{"formula": "delafossite PdCoO₂ (112̄0)", "case": "5.6 Å film", "xc": "LDA", "work function Φ [eV]": 5.07, "measured": "PdCoO2 (R-3m): work function = 7.8 eV (single crystal, (0001) face, scanning tunnelling microscopy)"}
{"formula": "TaSnS₂Se₂", "sg": "P2/m", "case": "atomically thin sheet, 2 layers", "xc": "PBEsol", "work function Φ [eV]": 5.42}
{"formula": "tungsten nitride WN", "sg": "P6₃mc", "case": "(101̄0)-oriented surface, 5.0 Å film", "xc": "PBEsol", "work function Φ [eV]": 5.01, "measured": "WN (phase not stated): work function = 5 eV"}
{"formula": "CrMo₃C₂N₂ (112̄0)", "sg": "P6̄m2", "case": "7.1 Å film", "xc": "r2SCAN", "remark": "doubtful", "work function Φ [eV]": 4.03}
{"formula": "HfZrCN (110)", "sg": "P4/mmm", "case": "9.2 Å film", "xc": "RPBE", "work function Φ [eV]": 2.81}
{"formula": "Sb₂Te₃ (010)", "sg": "Immm", "case": "6.3 Å film", "xc": "PBE+D3(BJ)", "work function Φ [eV]": 3.82, "measured": "Sb2Te3 (R-3m): work function = 4.45 eV (bulk material value)"}
{"formula": "PdNiGeSi (100)", "sg": "Pmn2₁", "case": "8.4 Å film", "xc": "r2SCAN", "work function Φ [eV]": 4.67}
{"formula": "W₃Ge₂Si₄ (100)", "sg": "Fmm2", "case": "9.2 Å film", "xc": "PBE", "work function Φ [eV]": 4.40}
{"formula": "Mg2Zn", "sg": "C2/c", "case": "(001) surface, 10.0 Å film", "xc": "PBE", "work function Φ [eV]": 3.84}
{"formula": "t-Te (0001)", "case": "7.9 Å film", "xc": "r2SCAN", "work function Φ [eV]": 4.79, "measured": "Te (P3121): work function = 4.73 eV (approximate, photoelectric threshold)"}
{"formula": "nickel germanide Ni₂Ge₃", "sg": "P3̄m1", "case": "(101̄0)-oriented surface, 3.5 Å film", "xc": "PBE", "work function Φ [eV]": 4.64}
{"formula": "Al", "sg": "Fm-3m", "case": "(001) surface, 18.1 Å film", "xc": "PBEsol", "work function Φ [eV]": 4.22, "measured": "work function = 4.41 eV (fcc, (001) face)"}
{"formula": "intermetallic LiRuGa₂", "case": "(110)-cut slab, about 11 Å thick, with Si for the outermost Ga", "xc": "PBE", "work function Φ [eV]": 4.14}
{"formula": "intermetallic ThCu₂ (101̄1)", "sg": "P6/mmm", "case": "10.1 Å film", "xc": "optB86b-vdW", "work function Φ [eV]": 3.40}
{"formula": "tungsten molybdenum nitride WMoN", "sg": "Imma", "case": "(110)-oriented surface, 5.9 Å film", "xc": "PBE", "work function Φ [eV]": 4.26}
{"formula": "BiSbTe3", "case": "neutral Te-on-Bi antisite in a sheet, 20-atom cell", "xc": "PBEsol", "remark": "doubtful", "work function Φ [eV]": 4.67}